Calculations on ordered Na₀.₅Li₀.₅Br (P4/mmm) with DFT (PBEsol) yield a bulk modulus B of 25 GPa.
Calculations on GaMg₃C (Pm3̄m) with DFT (PBE) yield a DOS within ~0.2 eV of EF of 0.338 states/eV per atom, a GH of 43.63 GPa, a Young's modulus (Voigt–Reuss–Hill average) of 106.3 GPa, an elastic modulus C11 of 125.4 GPa, an elastic modulus C12 of 31.68 GPa and an elastic modulus C44 of 41.60 GPa.
With BLYP, we obtain for ordered Hf₀.₂₅Zr₀.₅Ti₀.₂₅N (Fmmm) a V/N of 12.0 Å^3/atom.
Calculations on PtCoRu₂Si₈ (P2/m) with r2SCAN+rVV10 yield a DOS within ~0.4 eV of EF of 0.382 states/eV per atom.
With r2SCAN meta-GGA, we obtain for VLi₄Na₃O₆ (R3) a highest spin magnetic moment among all atomic sites of 0.000 μ_B.
With DFT (PBE), we obtain for AlLaO₃ (I4/mcm) (+2% strain along [001], no Poisson relaxation) an E(ε) − E(0) of 4.077 meV per atom and an applied uniaxial stress (σ > 0 for tension) of 5.827 GPa.
Calculations on ordered Sb₂Se₁.₅Te₁.₅ (C2/m) with rev-vdW-DF2 yield a V/N of 31.4 Å^3/atom.
With HSE06@PBE, we obtain for β-Li₂SO₄ (ε_[010] = -3%, uniaxial) a computed band-gap energy of 7.96 eV.
Calculations on HfPtSe4 (P2/m) (+1.5% uniaxial strain along [001], other dimensions held) with PBE+D3(BJ) yield an E(ε) − E(0) of 1.138 meV per atom and an applied uniaxial stress (σ > 0 for tension) of 1.250 GPa.
Calculations on GaLaO₃ (Imma) with HSEsol yield a computed Eg^dir of 5.292 eV. Experimentally, GaLaO3 (Pnma) has a band gap of 4.4 eV.
Calculations on GeTiO₃ (Amm2) with r2SCAN meta-GGA yield a computed Eg^dir of 2.469 eV.
With MACE-MPA-0 (machine-learned potential), we obtain for ordered W₀.₇₅Mo₀.₂₅B₂ (P3m1) a softest optical mode frequency at q = 0 (negative if unstable) of 74.32 cm-1.
Calculations on hexagonal-diamond Ge (P63/mmc) (+3.6% biaxial strain in the (10-10) plane) with DFT (PBE) (remark: without LO-TO splitting) yield a highest Γ-point phonon frequency of 264 cm-1. In experiments on unstrained Ge (4-layer polytype, P63/mmc), the highest zone-centre phonon is 299 cm⁻¹ (powder, Raman).
Calculations on Cd₇Se₂Te₅ (R3m) with HSE06 hybrid DFT yield a computed band-gap energy of 1.07 eV. When Cd7Se2Te5 (alloy, F-43m) is measured, the band gap is 1.39 eV (film, 295 K, band-edge).
With MACE-MPA-0 (machine-learned potential), we obtain for Cd2ZnSe3 (P3m1) an elastic modulus C44 of 12.89 GPa, a Poisson's ratio νH in the Hill approximation of 0.344, a longitudinal acoustic velocity (polycrystalline average) of 3.498 km/s, a shear sound speed (polycrystalline) of 1.706 km/s and a θD from elastic constants of 188.0 K.
With PBE+D3(BJ), we obtain for Ni₂Pt₃Ge₂Si₃ (Cmmm) a DOS within ~0.2 eV of EF of 0.407 states/eV per atom.
Calculations on RuIrNi2Si8 (P4/mmm) with r2SCAN meta-GGA yield a DOS within ~0.4 eV of EF of 0.272 states/eV per atom.
Calculations on B7N6As (I-4m2) with SevenNet-l3i5 (machine-learned potential) (remark: doubtful: it relaxed to a cell whose proportions differ from the given one's by over 8%) yield a GH of 148.2 GPa, a Young's modulus (Voigt–Reuss–Hill average) of 380.9 GPa, an elastic modulus C11 of 610.9 GPa, an elastic modulus C12 of 120.1 GPa, an elastic modulus C13 of 208.2 GPa and an elastic modulus C33 of 395.3 GPa.
Calculations on an atomically thin sheet of CdBr₂ (both in-plane lattice constants changed by +0.75%) with DFT (PBE) (remark: without LO-TO splitting) yield a highest Γ-point phonon frequency of 167 cm-1.
With r2SCAN meta-GGA, we obtain for Ge₃SnZr₂O₉ (Cmmm) (under 12 GPa pressure) a V/N of 12.7 Å^3/atom.
Calculations on ordered Hf₀.₅Ti₀.₅O₂ (Cm) (under biaxial strain of +3% in the (010) plane) with DFT (PBE) (remark: doubtful) yield a hole eff. mass (directional harmonic avg.) of 4.118 mₑ.
With SevenNet-0 (machine-learned potential), we obtain for ordered Cs₀.₅K₀.₅Os₂O₆ (I4̄m2) (remark: doubtful; without LO-TO splitting) a highest Γ-point phonon frequency of 667 cm-1.
Calculations on Ga₂FeMnF₁₀ (C2/m) (under biaxial strain of -1.5% in the (001) plane) with MACE-MPA-0 (machine-learned potential) yield a V/N of 13.4 Å^3/atom.
Calculations on ordered Zr₀.₇₅Hf₀.₂₅O₂ (Pmm2) with DFT (PBEsol) (remark: doubtful) yield a hole eff. mass (directional harmonic avg.) of 1.721 mₑ.
Calculations on SiC (P6₃/mmc) (ε_[112̄0] = -2%, uniaxial) with DFT (PBEsol) yield a computed band-gap energy of 0.00 eV. When unstrained SiC (4H polytype, P63mc) is measured, the band gap is 3.26 eV.
With PET-MAD-S 1.6 (machine-learned potential), we obtain for cubic perovskite NbKO₃ (ε_[111] = -1.2%, uniaxial) an E(ε) − E(0) of 1.310 meV per atom and an applied uniaxial stress (σ > 0 for tension) of -2.704 GPa.
With WC, we obtain for Ca2LaSiP (P4mm) a V/N of 31.4 Å^3/atom.
Calculations on Bi₂SnS₂Te₂ (I4̄m2) with MACE-MPA-0 (machine-learned potential) yield a ΔEf of -0.15 eV atom⁻¹.
With DFT (PBE), we obtain for SnC₃ (P4̄m2) (ε_[001] = -0.8%, uniaxial) a lattice parameter along the a axis of 2.989 Å, a c-axis lattice parameter of 4.628 Å, a D_calc of 6.216 g/cm^3, a mean distance to the closest neighbouring atom of 1.807 Å, a minimum distance from Sn to its nearest neighbors of 2.111 Å and a distance from tin to the furthest atom in its first coordination sphere of 2.111 Å.
With PBE+D3(BJ), we obtain for Mo2Se3Te (P3m1) a V/N of 20.8 Å^3/atom.
With DFT (PBEsol), we obtain for InSc₂N₃ (P4/mmm) (remark: doubtful: the gap is so narrow that the bands may be inverted) a me* of 0.24 mₑ.
With DFT (PBEsol), we obtain for rock-salt ScN (Fm-3m) (+2.25% shear strain between [001] and [110]) an E(ε) − E(0) of 3.035 meV per atom and a shear stress component of 3.877 GPa.